Computed values

Within PBEsol, Ag2In3 [C2/m] (at 0.5 GPa) is found to have a density of 8.886 g/cm³ and a change in volume of -0.797 %.
orthorhombic silicon carbide [Ama2, No. 40] was studied in PBEsol, where its volume equals 11 Å³ per atom. As measured, SiC (R3m) has a volume of 10.33 Å³/atom (diffraction).
Within PBE, AuCr2CoO4 [C2/m] is found to have a density of states within about 0.2 eV of the Fermi level of 0.294 states/eV per atom, a spin polarisation near the Fermi level of -99.01 % and a largest spin moment on one atom of 2.392 μB.
Within MACE-MPA-0 (machine-learned potential), Cs2AgSbI6 [P4/mmm] is found to have a bulk modulus of 15 GPa.
cassiterite (stannic oxide) was studied in B3LYP, where its calculated smallest direct gap equals 3.074 eV. As measured, it has a band gap of 3.7 eV (rutile).
Within PBEsol, orthorhombic AgCuPt [Imm2, No. 44] (external pressure of 3 GPa) is found to have a lattice constant a of 2.744 Å, a lattice constant b of 3.690 Å, a lattice constant c of 8.402 Å, a density of 14.31 g/cm³, a mean distance to the nearest neighbour of 2.656 Å and a mean distance from the Pt site to its 12 nearest neighbours of 2.719 Å.
Within PBE, rhombohedral Bi2CaO6Sn [R-3, No. 148] is found to have an energy of formation of -1.7 eV per atom.
ZrPtGe [P42/mmc] was studied in PBEsol, where its volume equals 20 Å³ per atom. In the lab, ZrPtGe (Pnma) shows a volume of 16.91 Å³/atom (295 K, diffraction).